DFT results

NbTiN2 in #187 / DFT (PBEsol) / formation energy: -1.58 eV/atom
wurtzite magnesium telluride / optB88-vdW / average volume per atom: 34.2 Å³/atom; vs measured: volume 32.42 Å³/atom (diffraction)
cristobalite-type BAsO4 in I-4, at 6 GPa / MS2 / effective mass of electrons: 0.62 m_0
delafossite CuGaO2 in R-3m, -1% biaxial strain in the (0001) plane / DFT (PBEsol) (remark: without LO-TO splitting) / highest Γ-point phonon frequency: 710 cm⁻¹; vs measured: unstrained CuGaO2 (rhombohedral delafossite, R-3m): highest zone-centre phonon 729 cm⁻¹ (Raman spectroscopy)
HfTaCu2 in P-6m2 / PET-OMAD-S (machine-learned potential) (remark: without LO-TO splitting) / highest Γ-point phonon frequency: 205 cm⁻¹
hexagonal close-packed yttrium, under biaxial strain of +1% in the (0001) plane / PET-OMat-S (machine-learned potential) / lowest Γ-point phonon frequency excluding acoustic modes (imaginary reported as negative): 80.43 cm⁻¹
bcc wolfram, under biaxial strain of -3% in the (001) plane / GFN1-xTB (tight binding) / average volume per atom: 16.6 Å³/atom; vs measured: unstrained W (Im-3m): volume 15.85 Å³/atom (diffraction)
zincblende indium monoarsenide in #216, at a pressure of 4.5 GPa / DFT (PBEsol) / incompressibility: 77 GPa; vs measured: InAs (zincblende, F-43m) at ambient pressure: bulk modulus 57.9 GPa